DFT results

GFN1-xTB (tight binding) run on r-BN in R3m, +1.5% biaxial strain in the (0001) plane finished: calculated band gap = 3.92 eV [measured: unstrained BN (3-layer polytype, R3m): optical gap = 5.95 eV (8 K, micro-photoluminescence)]
r²SCAN+D3(BJ) run on LaSc2F3At6 in Cm finished: calculated smallest direct gap = 1.619 eV